| Crystal | Space group | System | Method | Remark | Result | measured |
|---|---|---|---|---|---|---|
| Ta5In3 | Cmmm | - | PET-OMat-S (machine-learned potential) | - | E_form 0.15 eV/atom | - |
| BeOsGe | I4mm | on the lattice of BeOsSi | DFT-HSE06 | - | computed direct band gap 2.373 eV | - |
| Ti2GaC | R3m | - | DFT-r2SCAN | - | a-axis length 3.059 angstrom; c 20.19 angstrom; ρ 5.404 g/cm3; mean nearest-neighbour distance 2.284 angstrom | - |
| InBSb2 | P-4m2 | [100] axis strained uniaxially by -2% | PET-OMat-S (machine-learned potential) | - | lowest optical phonon frequency at Γ (imaginary shown as negative) 28.57 1/cm | - |
| W2N | Pnnm | - | DFT-r2SCAN | - | electron-phonon coupling constant λ 1.077; 300 K electron mean free path 2.445 nm | - |
| Pd2Cu2InSn | I4mm | - | vdW-DF-cx | - | computed bandgap energy 0.00 eV | - |
| ordered Mg0.5Zn0.5S0.5Se0.5 | R3m | biaxially strained by -0.8% in the (10-10) plane | DFT-r2SCAN | - | atomic volume 22.5 Å3/atom | - |
| ScTiAg8 | P4/m | - | MACE-MPA-0 (machine-learned potential) | - | incompressibility 91 GPa | - |
| BiSBr | P2_1/m | biaxially strained by +0.8% in the (100) plane | r²SCAN+D4+SOC | - | computed direct band gap 1.346 eV | BiSBr (Pnma): smallest direct gap = 1.97 eV (nanostructure, diffuse reflectance) |
| RbMgSbI6 | P312 | pressure: 6 GPa | DFT-HSE06 | - | computed direct band gap 2.770 eV | - |
| Ga2SbBi | I-42d | - | DFT-r2SCAN | - | atomic volume 30.4 Å3/atom | - |
| Ni2Cu3 | C2/m | - | DFT-PBEsol | - | intrinsic resistivity at 300 K 3.4 micro-ohm cm | - |
| thortveitite (Sc2Si2O7) | - | - | SevenNet-0 (machine-learned potential) | - | E_form -3.21 eV/atom | - |
| WVSiGe3 | Amm2 | - | DFT-HSE06 | - | near-Fermi-level density of states (DOS, window half-width ≈ 0.2 eV) 0.287 states/eV per atom | - |
| Ta4Nb4NiPd3 | I4mm | - | DFT-r2SCAN | - | near-Fermi-level density of states (DOS, window half-width ≈ 0.4 eV) 0.758 states/eV per atom | - |
| Ga3Al3N2As4 | P3m1 | on the lattice of In3Al3N2As4 | DFT-HSE06 | - | computed bandgap energy 0.00 eV | - |
| CaSn3O4 | P-62c | - | MACE-MPA-0 (machine-learned potential) | - | E_form -1.73 eV/atom | - |
| CaMgZn2Ga | I-4m2 | - | rVV10 | - | near-Fermi-level density of states (DOS, window half-width ≈ 0.2 eV) 0.511 states/eV per atom | - |
| Sc2Se2Te | Immm | +1.5% biaxial strain in the (100) plane, other dimensions held | PET-OMat-S (machine-learned potential) | - | energy difference ΔE with respect to the unstrained lattice 4.029 meV/atom; average in-plane stress (tensile positive) 1.488 GPa | - |
| Nb2Ta2GeSi | P4mm | - | DFT-PBEsol | without LO-TO splitting | top zone-centre optical mode 382 1/cm | - |
| Zr2WV3 | R-3m | fixed Zr2WMo3 cell | DFT-HSE06 | - | computed bandgap energy 0.00 eV | - |
| KGaH2 | Cmcm | - | DFT-PBEsol | doubtful | ⟨ε∞⟩ 6.523; mean long-wavelength refractive index 2.554 | - |
| VTa2NbC4 | Cmmm | - | PET-MAD-S 1.6 (machine-learned potential) | without LO-TO splitting | top zone-centre optical mode 687 1/cm | - |
| TaRuCu4 | F-43m | - | MACE-MPA-0 (machine-learned potential) | - | incompressibility 204 GPa | - |
| HfSnSe2Te2 | C2/m | - | rVV10 | - | near-Fermi-level density of states (DOS, window half-width ≈ 0.2 eV) 0.464 states/eV per atom; Voigt–Reuss–Hill shear modulus 14.86 GPa; modulus of elasticity (Hill average) 39.17 GPa; Poisson's ratio from the Hill-averaged bulk and shear moduli 0.318; aggregate compressional wave velocity VP 2.914 km/s; polycrystalline transverse sound velocity 1.505 km/s | - |
| WGa3 | Pmm2 | - | DFT-HSE06 | doubtful: it includes the strain energy of another functional's geometry | E_form 0.12 eV/atom | - |
| monoclinic BaCO3 | P2_1/m | pressure: 12 GPa | vdW-DF-cx | - | computed direct band gap 4.680 eV | - |
| ordered Cd0.8Hg0.2Se0.2Te0.8 | I-4 | - | DFT-PBEsol | - | Debye temperature derived from elastic moduli 158.3 K | - |
| Ga2AlP2As | P3m1 | - | PBEsol+D3(BJ) | - | me* 0.35 mₑ | - |
| Ca4Au4Bi3As | Imm2 | - | DFT-HSE06 | - | computed bandgap energy 0.00 eV | - |
| Zr3SSe5 | P3m1 | +2% (0001) biaxial strain, out-of-plane dimension fixed | r²SCAN+D3(BJ) | - | lowest optical phonon frequency at Γ (imaginary shown as negative) 19.41 1/cm | - |
| KSe8 | I-4m2 | - | DFT-PBEsol | doubtful: it relaxed to a cell whose proportions differ from the given one's by over 8% | E_form -0.07 eV/atom | - |